Simulation summary

* AlSb [R$\bar{3}$m], 2 GPa: r²SCAN atomic volume 21.9 Å3/atom; vs experiment: AlSb (F-43m) at ambient pressure: volume 28.86 Å³/atom (diffraction)
* C8H4N2 [P21/c]: TASK (remark: doubtful) harmonic average of the effective mass of holes over crystal directions 2.591 m_0